Hg$_2$Cd (space group I4/mmm, No. 139) by PBE (remark: without LO-TO splitting) -> maximum zone-center phonon frequency (no LO-TO splitting) 60 cm⁻¹
Si$_2$CGe (space group P$\bar{4}$m2, No. 115), -2% biaxial strain in the (001) plane by PBE (remark: without LO-TO splitting) -> maximum zone-center phonon frequency (no LO-TO splitting) 634 cm⁻¹
CaCo2CO (space group Fmmm) by PET-OMat-S (machine-learned potential) (remark: doubtful: it relaxed to a cell whose proportions differ from the given one's by over 8%; without LO-TO splitting) -> maximum zone-center phonon frequency (no LO-TO splitting) 877 cm⁻¹
MgAl$_2$NbO$_6$ (space group R32, No. 155) by MACE-MPA-0 (machine-learned potential) (remark: without LO-TO splitting) -> maximum zone-center phonon frequency (no LO-TO splitting) 743 cm⁻¹
cotunnite-type strontium dihydride (space group Pnma, No. 62) by PBEsol (remark: without LO-TO splitting) -> maximum zone-center phonon frequency (no LO-TO splitting) 1059 cm⁻¹
TiSiO$_4$ (titanium orthosilicate) (space group Cmmm, No. 65), +1.5% biaxial strain in the (001) plane, other dimensions held by PBEsol (remark: without LO-TO splitting) -> maximum zone-center phonon frequency (no LO-TO splitting) 813 cm⁻¹
ordered HgS$_{0.5}$Te$_{0.5}$ (space group P3m1, No. 156), -2% uniaxial strain along [0001] by Stillinger-Weber (force field) (remark: without LO-TO splitting) -> maximum zone-center phonon frequency (no LO-TO splitting) 330 cm⁻¹
KMgSb (space group P4/nmm, No. 129), on the lattice of KMgBi by r²SCAN (remark: without LO-TO splitting) -> maximum zone-center phonon frequency (no LO-TO splitting) 260 cm⁻¹
Ba$_2$OI$_2$ (space group Ibam, No. 72) by MACE-MPA-0 (machine-learned potential) (remark: without LO-TO splitting) -> maximum zone-center phonon frequency (no LO-TO splitting) 377 cm⁻¹
Cs2ZrCl3I3 (space group R3m) by PBE (remark: without LO-TO splitting) -> maximum zone-center phonon frequency (no LO-TO splitting) 306 cm⁻¹
hexagonal cadmium(II) selenide by PET-OMat-S (machine-learned potential) (remark: without LO-TO splitting) -> maximum zone-center phonon frequency (no LO-TO splitting) 174 cm⁻¹
GaB5P6 (space group P31m) by PET-OMat-S (machine-learned potential) (remark: without LO-TO splitting) -> maximum zone-center phonon frequency (no LO-TO splitting) 784 cm⁻¹
L10 PtZn by MACE-MPA-0 (machine-learned potential) (remark: without LO-TO splitting) -> maximum zone-center phonon frequency (no LO-TO splitting) 176 cm⁻¹
TlNa$_2$AgO$_2$ (space group I4mm, No. 107) by MACE-MPA-0+D3(BJ) (machine-learned potential) (remark: without LO-TO splitting) -> maximum zone-center phonon frequency (no LO-TO splitting) 496 cm⁻¹
BN (boron nitride) (space group P$\bar{6}$m2, No. 187), +1.5% uniaxial strain along [11-20] by LDA (remark: without LO-TO splitting) -> maximum zone-center phonon frequency (no LO-TO splitting) 1376 cm⁻¹ [observed: unstrained BN (hexagonal, P63/mmc): highest zone-centre phonon 1370 cm⁻¹ (Lorentz oscillator parameters from literature infrared data)]
ordered Mg$_{0.5}$Hg$_{0.5}$S (space group R3m, No. 160) by LDA (remark: without LO-TO splitting) -> maximum zone-center phonon frequency (no LO-TO splitting) 341 cm⁻¹
SiC$_7$ (space group P$\bar{4}$3m, No. 215), +1% biaxial strain in the (001) plane by PBE (remark: without LO-TO splitting) -> maximum zone-center phonon frequency (no LO-TO splitting) 1195 cm⁻¹
FeSe (ferrous selenide), 2D form, -1% uniaxial strain along a shortest lattice vector by LDA (remark: doubtful; without LO-TO splitting) -> maximum zone-center phonon frequency (no LO-TO splitting) 359 cm⁻¹
Ag5PS4I2 (space group Amm2), -1% biaxial strain in the (001) plane by PET-OMat-S (machine-learned potential) (remark: without LO-TO splitting) -> maximum zone-center phonon frequency (no LO-TO splitting) 489 cm⁻¹
ordered AgBr$_{0.5}$I$_{0.5}$ (space group R3m, No. 160) by PBEsol (remark: without LO-TO splitting) -> maximum zone-center phonon frequency (no LO-TO splitting) 139 cm⁻¹
SnCSi$_2$Se$_8$ (space group P3m1, No. 156) by SevenNet-l3i5 (machine-learned potential) (remark: without LO-TO splitting) -> maximum zone-center phonon frequency (no LO-TO splitting) 563 cm⁻¹
Ti$_3$C$_2$Ge MAX phase, +0.75% biaxial strain in the (0001) plane by PBEsol (remark: without LO-TO splitting) -> maximum zone-center phonon frequency (no LO-TO splitting) 672 cm⁻¹ [observed: unstrained Ti3C2Ge (P63/mmc): highest zone-centre phonon 664 cm⁻¹ (highest Raman-active mode, A1g, Raman spectroscopy)]
ZB indium(III) phosphide by PET-OMAD-S+D3(BJ) (machine-learned potential) (remark: without LO-TO splitting) -> maximum zone-center phonon frequency (no LO-TO splitting) 307 cm⁻¹ [observed: highest zone-centre phonon 302 cm⁻¹ (zinc blende, confocal micro-Raman)]
LiRuIn$_2$ (space group Fm$\bar{3}$m, No. 225) by PBEsol (remark: without LO-TO splitting) -> maximum zone-center phonon frequency (no LO-TO splitting) 346 cm⁻¹
NiAs-type aluminium phosphide (space group P6$_3$/mmc, No. 194) by GFN1-xTB (tight binding) (remark: without LO-TO splitting) -> maximum zone-center phonon frequency (no LO-TO splitting) 272 cm⁻¹
CuPt-ordered GaAlAs2 (space group R3m) by PBEsol (remark: without LO-TO splitting) -> maximum zone-center phonon frequency (no LO-TO splitting) 358 cm⁻¹
Sc$_4$InAlN$_6$ (space group C2/m, No. 12), +2% uniaxial strain along [001] by PBE (remark: without LO-TO splitting) -> maximum zone-center phonon frequency (no LO-TO splitting) 649 cm⁻¹
PbCdSSe (space group P6$_3$mc, No. 186), -2.25% uniaxial strain along [0001], other dimensions held by PBE (remark: without LO-TO splitting) -> maximum zone-center phonon frequency (no LO-TO splitting) 212 cm⁻¹
Cs$_2$LiGaI$_6$ (space group P4/mmm, No. 123) by MACE-MPA-0 (machine-learned potential) (remark: without LO-TO splitting) -> maximum zone-center phonon frequency (no LO-TO splitting) 166 cm⁻¹
zinc-blende CdTe (space group F-43m), -1.5% biaxial strain in the (001) plane by LDA (remark: without LO-TO splitting) -> maximum zone-center phonon frequency (no LO-TO splitting) 156 cm⁻¹ [observed: unstrained CdTe (F-43m): highest zone-centre phonon 141 cm⁻¹ (Raman scattering)]
In3Ga2N4As (space group Imm2) by GFN1-xTB (tight binding) (remark: without LO-TO splitting) -> maximum zone-center phonon frequency (no LO-TO splitting) 448 cm⁻¹
TiSi (titanium monosilicide) (space group Cmmm, No. 65), -3.6% uniaxial strain along [001], other dimensions held by MACE-MPA-0 (machine-learned potential) (remark: without LO-TO splitting) -> maximum zone-center phonon frequency (no LO-TO splitting) 425 cm⁻¹